We ran r2SCAN on BaCl2F8 in I422 and found that its enthalpy of formation is -1.6 eV per atom.
When K6VAsTe3 in P6_3mc is calculated with r²SCANh, the average volume per atom is 38 Å^3/atom.
We ran r2SCAN on ScTiNi2Ga2 in P6_3/mmc and found that its enthalpy of formation is -0.6 eV per atom.
When alpha-GaAsO4 in P3_121 is calculated with HSE06, the average volume per atom is 14 Å^3/atom. Measurements on it find a volume of 13.61 Å³/atom (173 K, diffraction).
When ThTaN3 in Pnma is calculated with PBE, the enthalpy of formation is -1.4 eV per atom.
When CrNbS2Cl4 in Fdd2 is calculated with PBE, the average volume per atom is 25 Å^3/atom.
We ran r²SCANh on KLaAlF7 in P2_1/c (NSP calculation) and found that its calculated energy band gap is 8.9 eV.
We ran r²SCAN+U on NiMnO(PO4) in C2/c and found that its transport spin polarization for the optimal current direction is 0.0 %, its largest altermagnetic band splitting is 0.00 eV, its average altermagnetic (AM) splitting of opposite-spin bands is 0.000 eV and its energy of the lowest non-altermagnetic order relative to the lowest altermagnetic order is -15.0 meV per magnetic atom.
When LiNdO2 in R-3m is calculated with HSE06 (remark: 4f levels left out), the calculated energy band gap is 5.4 eV.
When PbHfF7 in P1 is calculated with r2SCAN, the average volume per atom is 16 Å^3/atom.
We ran r²SCAN+rVV10 on wurtz-stannite AgCd2GaSe4 in Pmn21 and found that its total magnetic moment per atom is 0.0 Bohr magnetons per atom.
When CsHgBr2Cl in P4/mbm is calculated with r²SCAN+rVV10, the enthalpy of formation is -1.3 eV per atom.